DFT results

formula	space group	system	theory	remark	result	measured
ScInN2	R-3m	+2.4% biaxial strain in the (0001) plane	GGA-PBEsol	-	volume 12.3 Å³ per atom	-
SnBe$_2$GeP$_4$	I$\bar{4}$	-	LAK	doubtful: it includes the strain energy of another functional's geometry	formation energy -0.29 eV per atom	-
GaZnAu$_2$Mg	P3m1	-	vdW-DF3-opt1	-	density of states within about 0.2 eV of the Fermi level 0.250 states/eV per atom	-
Zn$_4$SSe$_2$Te	P4/mmm	-	GGA-PBEsol	-	density of states within about 0.2 eV of the Fermi level 0.283 states/eV per atom	-
SnInNb$_6$	Pm$\bar{3}$	-	optB88-vdW	-	density of states within about 0.2 eV of the Fermi level 1.520 states/eV per atom	-
V$_2$GaInO$_8$	C2/m	-	GGA-PBEsol	-	static dielectric constant 10.1	-
Pd$_4$Y$_3$LaO$_{10}$	Pm	under biaxial strain of +2.4% in the (001) plane, other dimensions fixed	GGA-PBEsol	-	energy relative to the unstrained cell 15.99 meV/atom; mean in-plane stress, positive in tension 7.965 GPa	-
RbCsS	P4$_2$/mmc	-	AM05	-	formation energy -1.18 eV per atom	-
GaZrSi	P$\bar{6}$m2	-	r²SCAN	-	formation energy -0.38 eV per atom	-
ordered InSb$_{0.5}$P$_{0.5}$	Cm	-	r²SCAN	-	volume 30.2 Å³ per atom	-
Ga$_2$Mg	P$\bar{6}$2m	-	r²SCAN	-	volume 18.6 Å³ per atom	Ga2Mg (P63/mmc): volume 19.01 Å³/atom (diffraction)
CoTiGe	P$\bar{6}$2m	-2.4% axial strain in the [11$\bar{2}$0] direction	r²SCAN	-	lowest optical phonon at the zone centre (negative if imaginary) 30.13 cm⁻¹	-
NiFe$_2$Mn	P4/mmm	at 2.5 GPa	AM05	doubtful: it relaxed to a cell whose proportions differ from the given one's by over 8%	density of states within about 0.2 eV of the Fermi level 1.724 states/eV per atom; mean Fermi velocity 2.243 10⁵ m/s; spin polarisation near the Fermi level 29.84 %; largest spin moment on one atom 1.103 μB	-
PbSe$_2$ (lead diselenide)	I4/mcm	+1.5% axial strain in the [100] direction	sX-LDA	-	calculated band gap 0.00 eV	-
Ta4ZnAlN2	P-6m2	-	r²SCAN	-	density 12.77 g/cm³; mean distance to the nearest neighbour 2.349 Å; lattice constant a 2.959 Å; lattice constant c 14.47 Å; mean distance from the Ta site to its 3 nearest neighbours 2.193 Å	-
MgZn3Te3Se	Amm2	-	AK13	-	mean electronic relative permittivity 6.012; long-wavelength refractive index (mean over directions) 2.452	-